Simulation summary

Within GGA-PBEsol, Zn2SSe in P3m1 is found to have a density of 4.823 g/cm3, a mean nearest-neighbour (NN) spacing of 2.364 Å, an a-axis lattice constant of 3.882 Å, a lattice parameter c of 19.14 Å and a mean distance d_avg of the 4 nearest atoms from the Zn site of 2.383 Å.

PbGe9 in Imm2 was studied in r²SCAN, where its density equals 5.854 g/cm3, its mean nearest-neighbour (NN) spacing equals 2.482 Å, its a-axis lattice constant equals 4.092 Å, its b equals 20.53 Å, its lattice parameter c equals 5.813 Å and its mean distance d_avg of the 4 nearest atoms from the Pb site equals 2.679 Å.

Within GGA-PBEsol, Eu2PtAu in Fm-3m (-1.2% (001) biaxial strain) is found to have a density of 12.78 g/cm3, a mean nearest-neighbour (NN) spacing of 3.086 Å, a shortest Au–neighbor distance in the first coordination shell of 3.086 Å, a longest Au–X distance (X = first-shell neighbor) of 3.086 Å and a perpendicular strain ε_⊥ along the (001) normal of 1.422 %.

ordered Si0.5Sn0.5 in P63mc was studied in GGA-PBEsol, where its density equals 4.538 g/cm3, its mean nearest-neighbour (NN) spacing equals 2.590 Å, its a-axis lattice constant equals 4.222 Å, its lattice parameter c equals 6.960 Å and its mean distance d_avg of the 4 nearest atoms from the Sn site equals 2.594 Å.

Experimentally, PtCu (R-3m) has a = 2.7, c = 12.9 Å (L1_1 (rhombohedral, ordered)). Experimentally, PtCu (rhombohedral mineral, R-3m) has a density of 15.63 g/cm³ (calculated from X-ray cell). L11 PtCu in R-3m was studied in GGA-PBEsol, where its density equals 15.94 g/cm3, its mean nearest-neighbour (NN) spacing equals 2.638 Å, its a-axis lattice constant equals 2.704 Å, its lattice parameter c equals 12.76 Å and its mean distance d_avg of the 12 nearest atoms from the Pt site equals 2.671 Å.

ordered CdSe0.75S0.25 in P-43m (-0.5% (001) biaxial strain) was studied in GGA-PBE, where its density equals 5.187 g/cm3, its mean nearest-neighbour (NN) spacing equals 2.622 Å, its shortest Se–neighbor distance in the first coordination shell equals 2.675 Å, its longest Se–X distance (X = first-shell neighbor) equals 2.675 Å and its perpendicular strain ε_⊥ along the (001) normal equals 0.697 %.

When CsSrF3 (Pm-3m) is measured, a = 4.75 Å. Within GGA-PBEsol, cubic perovskite cesium strontium fluoride is found to have a density of 4.336 g/cm3, a mean nearest-neighbour (NN) spacing of 2.565 Å, an a-axis lattice constant of 4.737 Å and a mean distance d_avg of the 6 nearest atoms from the Sr site of 2.368 Å.

Within GGA-PBE, ordered BaTi0.5Zr0.5O3 in P4/mmm is found to have a density of 6.009 g/cm3, a mean nearest-neighbour (NN) spacing of 2.203 Å, an a-axis lattice constant of 5.823 Å, a lattice parameter c of 4.154 Å and a mean distance d_avg of the 12 nearest atoms from the Ba site of 2.921 Å.

Within GGA-PBE, TiNbMo2O10 in P4mm is found to have a density of 4.049 g/cm3, a mean nearest-neighbour (NN) spacing of 1.759 Å, an a-axis lattice constant of 6.925 Å and a mean radius of the first coordination shell around the titanium site of 1.686 Å.

In the lab, unstrained TiN (face-centred cubic, Fm-3m) shows a density of 5.43 g/cm³. Within GGA-PBEsol, delta-titanium nitride (under uniaxial strain of +1.6% in the [001] direction) is found to have a density of 5.461 g/cm3, a mean nearest-neighbour (NN) spacing of 2.098 Å, a shortest Ti–neighbor distance in the first coordination shell of 2.098 Å, a longest Ti–X distance (X = first-shell neighbor) of 2.137 Å and an average strain perpendicular to the loading direction of -0.233 %.

As measured, Si (P63/mmc) has a = 3.8, c = 6.28 Å (Si(IV), hexagonal hP4, 293 K, metastable phase). As measured, Si (α) has a density of 2.33 g/cm³ (298 K). hexagonal diamond silicon was studied in GGA-PBEsol, where its density equals 2.326 g/cm3, its mean nearest-neighbour (NN) spacing equals 2.348 Å, its a-axis lattice constant equals 3.826 Å, its lattice parameter c equals 6.326 Å and its shortest Si nearest-neighbor distance equals 2.348 Å.

Within GGA-PBE, Ge5HfN8 in Pm is found to have a density of 5.749 g/cm3, a mean nearest-neighbour (NN) spacing of 1.868 Å, an a-axis lattice constant of 8.205 Å, a b of 3.168 Å, a lattice parameter c of 8.240 Å and a lattice parameter β (conventional cell) of 118.2 deg.

Within GGA-PBEsol, ScInGa2Se6 in R3 is found to have a density of 5.596 g/cm3, a mean nearest-neighbour (NN) spacing of 2.573 Å, an a-axis lattice constant of 6.639 Å, a lattice parameter c of 18.03 Å and a mean distance d_avg of the 4 nearest atoms from the Se site of 2.662 Å.

RuNi3GeSi3 in Pm was studied in GGA-PBEsol, where its density equals 7.183 g/cm3, its mean nearest-neighbour (NN) spacing equals 2.320 Å, its a-axis lattice constant equals 5.438 Å, its b equals 3.073 Å, its lattice parameter c equals 6.004 Å and its lattice parameter β (conventional cell) equals 90.16 deg.

When Fe (Fm-3m) is measured, the density is 7.65 g/cm³ (γ, fcc, high-temperature phase) and a = 3.65 Å (γ). fcc Fe in Fm-3m was studied in GGA-PBE (remark: not the ground state), where its density equals 8.770 g/cm3, its mean nearest-neighbour (NN) spacing equals 2.464 Å, its a-axis lattice constant equals 3.484 Å and its mean distance d_avg of the 12 nearest atoms from the Fe site equals 2.464 Å.

As measured, GeSe (Pnma) has a density of 5.52 g/cm³ (orthorhombic) and a = 10.828, b = 3.834, c = 4.382 Å (orthorhombic Pnma, 300 K, Pnma setting, powder XRD, on the paper's own axes). orthorhombic germanium selenide was studied in rVV10, where its density equals 5.020 g/cm3, its mean nearest-neighbour (NN) spacing equals 2.617 Å, its a-axis lattice constant equals 11.27 Å, its b equals 3.945 Å, its lattice parameter c equals 4.511 Å and its mean distance d_avg of the 3 nearest atoms from the Ge site equals 2.629 Å.

In3SbAs2 in P3m1 was studied in GGA-PBEsol, where its density equals 5.619 g/cm3, its mean nearest-neighbour (NN) spacing equals 2.665 Å, its a-axis lattice constant equals 4.410 Å, its lattice parameter c equals 10.81 Å and its mean distance d_avg of the 4 nearest atoms from the In site equals 2.703 Å.

Within GGA-PBE, ordered Sn0.25Ge0.75O in Cmmm is found to have a density of 5.800 g/cm3, a mean nearest-neighbour (NN) spacing of 2.399 Å, an a-axis lattice constant of 6.901 Å, a b of 9.717 Å, a lattice parameter c of 3.421 Å and a mean distance d_avg of the 6 nearest atoms from the O site of 2.430 Å.

NaBSe2 in P3m1 was studied in DFT-LDA, where its density equals 3.976 g/cm3, its mean nearest-neighbour (NN) spacing equals 2.162 Å, its a-axis lattice constant equals 3.562 Å, its lattice parameter c equals 7.287 Å and its mean distance d_avg of the 4 nearest atoms from the Na site equals 2.708 Å.

Within GGA-PBE, Sc3GaN4 in R-3m is found to have a density of 4.878 g/cm3, a mean nearest-neighbour (NN) spacing of 2.222 Å, an a-axis lattice constant of 3.170 Å, a lattice parameter c of 30.59 Å and a mean distance d_avg of the 6 nearest atoms from the Ga site of 2.187 Å.

Within r²SCAN, ordered W0.5Mo0.5N in P-6m2 (62% unlike-species pairs, P-6m2 ordering) is found to have a density of 12.54 g/cm3, a mean nearest-neighbour (NN) spacing of 2.171 Å, an a-axis lattice constant of 5.720 Å and a lattice parameter c of 5.754 Å.

As measured, unstrained SrSe (Fm-3m) has a density of 4.54 g/cm³. B1 strontium selenide (under uniaxial strain of +2.4% in the [001] direction) was studied in GGA-PBEsol, where its density equals 4.570 g/cm3, its mean nearest-neighbour (NN) spacing equals 3.089 Å, its shortest Sr–neighbor distance in the first coordination shell equals 3.089 Å, its longest Sr–X distance (X = first-shell neighbor) equals 3.172 Å and its average strain perpendicular to the loading direction equals -0.285 %.

ordered Ge0.5Sn0.5S0.5Se0.5 in P4/mmm was studied in GGA-PBE, where its density equals 5.241 g/cm3, its mean nearest-neighbour (NN) spacing equals 2.871 Å, its a-axis lattice constant equals 4.060 Å, its lattice parameter c equals 5.811 Å and its mean distance d_avg of the 6 nearest atoms from the Ge site equals 2.883 Å.

Within GGA-PBE, ordered Cd0.5Zn0.5Se0.5Te0.5 in Ima2 is found to have a density of 5.389 g/cm3, a mean nearest-neighbour (NN) spacing of 2.609 Å, an a-axis lattice constant of 8.715 Å, a b of 8.709 Å and a lattice parameter c of 12.48 Å.

Within rev-vdW-DF2, Pb3GeO4 in Cm is found to have a density of 8.745 g/cm3, a mean nearest-neighbour (NN) spacing of 2.125 Å, an a-axis lattice constant of 5.061 Å, a b of 4.921 Å, a lattice parameter c of 11.56 Å and a lattice parameter β (conventional cell) of 91.29 deg.

Within GGA-PBEsol, ordered Mg2Ge0.5Si0.5O4 in P3m1 is found to have a density of 3.602 g/cm3, a mean nearest-neighbour (NN) spacing of 1.808 Å, an a-axis lattice constant of 5.969 Å, a lattice parameter c of 4.871 Å and a mean distance d_avg of the 6 nearest atoms from the Mg site of 2.115 Å.

Experiment gives unstrained CdS (cubic, F-43m) a density of 4.82 g/cm³. zincblende cadmium sulfide in F-43m (under uniaxial strain of +2% in the [001] direction) was studied in GGA-PBEsol, where its density equals 4.822 g/cm3, its mean nearest-neighbour (NN) spacing equals 2.529 Å, its shortest Cd–neighbor distance in the first coordination shell equals 2.529 Å, its longest Cd–X distance (X = first-shell neighbor) equals 2.529 Å and its average strain perpendicular to the loading direction equals -0.845 %.

Within GGA-PBE, CoPdGe2 in P21 is found to have a density of 8.809 g/cm3, a mean nearest-neighbour (NN) spacing of 2.402 Å, an a-axis lattice constant of 4.843 Å, a b of 4.761 Å, a lattice parameter c of 5.080 Å and a lattice parameter β (conventional cell) of 90.73 deg.

ordered Ge1.5Sn1.5N4 in R-3m was studied in GGA-PBEsol, where its density equals 7.037 g/cm3, its mean nearest-neighbour (NN) spacing equals 1.976 Å, its a-axis lattice constant equals 6.121 Å, its lattice parameter c equals 14.97 Å and its mean distance d_avg of the 6 nearest atoms from the Sn site equals 2.153 Å.

Within GGA-PBE, ordered InP0.25As0.5Sb0.25 in Amm2 is found to have a density of 5.191 g/cm3, a mean nearest-neighbour (NN) spacing of 2.657 Å, an a-axis lattice constant of 4.413 Å, a b of 8.844 Å, a lattice parameter c of 12.49 Å and a mean distance d_avg of the 4 nearest atoms from the In site of 2.707 Å.

Within GGA-PBEsol, WTaO4 in Pmn21 (at 12 GPa) is found to have a density of 11.19 g/cm3, a mean nearest-neighbour (NN) spacing of 1.971 Å and a shortest W nearest-neighbor distance of 1.971 Å.

Co8PN in P-42m was studied in GGA-PBEsol, where its density equals 7.696 g/cm3, its mean nearest-neighbour (NN) spacing equals 1.949 Å, its a-axis lattice constant equals 3.442 Å, its lattice parameter c equals 9.409 Å and its mean distance d_avg of the 4 nearest atoms from the P site equals 2.154 Å.